First-principles data

- Bi2Al4O9 (Pbam), +2% uniaxial strain along [010]: DFT (r2SCAN) computed band gap 3.31 eV
- TlGaS2 (P-6m2): HSE06@PBE computed band gap 1.10 eV; vs measured: TlGaS2 (C2/c): band gap = 2.45 eV (direct)
- CdTe2Zn (P-4m2): PBE+D3(BJ) computed band gap 0.88 eV
- Re2SSe2Te (P3m1): r2SCAN+rVV10 computed band gap 0.00 eV
- Al2As2In2PSb (P1), ordered P1 structure with 67% unlike-atom pairs: HSE06@PBE computed band gap 1.18 eV
- ScSbSe2Te (R3m): HSE03 computed band gap 1.27 eV
- 4H-CSi, at 15 GPa: PBE+D3(BJ) computed band gap 2.23 eV; vs measured: CSi (4H, P63mc) at ambient pressure: band gap = 3.3 eV (indirect)
- Mg4Se3Te (Cm): DFT-PBE computed band gap 2.08 eV
- Sb4SeTe5 (P1), under biaxial strain of +1% in the (010) plane: DFT (r2SCAN) computed band gap 0.29 eV
- MgS2 (C2/m): HSE06@PBE computed band gap 2.06 eV
- rutile GeO2 (P42/mnm): revPBE computed band gap 1.28 eV; vs measured: band gap = 4.68 eV (rutile)
- BrF4P (P4/nmm): HSE06@PBE computed band gap 3.78 eV
- rock-salt AlN: PBE0@PBE computed band gap 6.71 eV; vs measured: AlN (2H, P63mc): band gap = 6.2 eV (direct)
- ZrSi5N8 (R-3m): GLLB-SC computed band gap 3.51 eV
- cubic GeTe (Fm-3m): PBEsol0 (remark: doubtful: the step to a band edge, which was taken from another method's bands, may not hold here) computed band gap 1.03 eV; vs measured: GeTe (amorphous): optical gap = 0.7 eV (298 K, Tauc gap)
- CaO6PbSnTi (F-43m), at the lattice parameters of PbCaHfSnO6: DFT-PBEsol computed band gap 2.65 eV
- Zn2SeTe, sheet: hybrid DFT (HSE06) computed band gap 0.00 eV
- CdSSeZn (P3m1): GW (G0W0 from PBE) computed band gap 1.56 eV; vs measured: Cd0.5Zn0.5S0.5Se0.5 (wurtzite, P63mc): band gap = 2.43 eV (film, 300 K, optical transmission)
- HfO8Ti3 (Cmmm), uniaxial strain ∥ [100]: +2%: DFT-PBE computed band gap 1.92 eV
- Pt3S5Se, 2D sheet: DFT-PBEsol computed band gap 1.69 eV
- BaO3Sn (Imma), at the lattice parameters of SrSnO3: PBE+D3(BJ) computed band gap 1.49 eV; vs measured: unstrained BaO3Sn (Pm-3m): band gap = 3.15 eV (powder, diffuse reflectance)
- wurtzite HgTe, at the lattice parameters of CdTe: revPBE computed band gap 0.00 eV; vs measured: unstrained HgTe (F-43m): band gap = 0.0 eV (300 K)
- Se2SnZn (P-6m2): DFT (LDA) computed band gap 0.48 eV
- Se3W (P4/ncc): PBE+D3(BJ) computed band gap 0.32 eV
- Cl6PbSi (P312): GW (G0W0 from PBE) computed band gap 5.56 eV
- Co2Ag3Ru (P2/m): DFT (LDA) computed band gap 0.00 eV
- W2Ti2Si3Ge (Pmm2): DFT (LDA) computed band gap 0.00 eV
- Ag2AuSn (Pmm2): DFT-PBEsol computed band gap 0.00 eV
- Hf2O6Zr (P-3m1): HSE06@PBE computed band gap 5.58 eV
- Pb2SnS2Se (P3m1): revPBE computed band gap 0.37 eV
- A15 Nb3Pt, under biaxial strain of -1% in the (001) plane: DFT-PBEsol computed band gap 0.00 eV; vs measured: unstrained Nb3Pt (A15, Pm-3n): band gap = 0 eV (a metal, no gap)
- AlO3Sc (R3c), uniaxial strain ∥ [1-100]: +2%: hybrid DFT (HSE06) computed band gap 6.57 eV